cubic Laves phase TiCo2: theory against experiment

Volume
- calculated, GGA-PBE: 12.28 Å³/atom
- calculated, HISS+SOC: 11.65 Å³/atom
- calculated, MACE-MPA-0 (machine-learned potential): 12.5 Å³/atom
- calculated, CHGNet 0.3.0 (machine-learned potential): 12.19 Å³/atom
- calculated, WC: 11.81 Å³/atom
- calculated, AM05: 11.66 Å³/atom
- calculated, GGA-PBEsol: 11.69 Å³/atom
- calculated, SG4: 11.72 Å³/atom
- calculated, PET-MAD-S 1.6 (machine-learned potential): 11.83 Å³/atom
- calculated, r²SCAN: 11.87 Å³/atom
- calculated, TM: 11.86 Å³/atom
- calculated, MEAM (force field): 12.16 Å³/atom
- calculated, HSE: 11.68 Å³/atom
- calculated, DFT-LDA: 11.37 Å³/atom
- lab: 12.55 Å³/atom (diffraction)

Lattice constant a
- calculated, DFT-LDA: 6.486 Å
- calculated, GGA-PBEsol: 6.546 Å
- calculated, r²SCAN: 6.578 Å
- calculated, GGA-PBE: 6.663 Å
- lab: 6.704 Å (MgCu2 type (C15), Ti-rich side, X-ray diffraction)
- lab: 6.716 Å (TiCo2(c), cubic)
- lab: 6.74 Å (C15)
- lab: 6.7 Å (α cF24)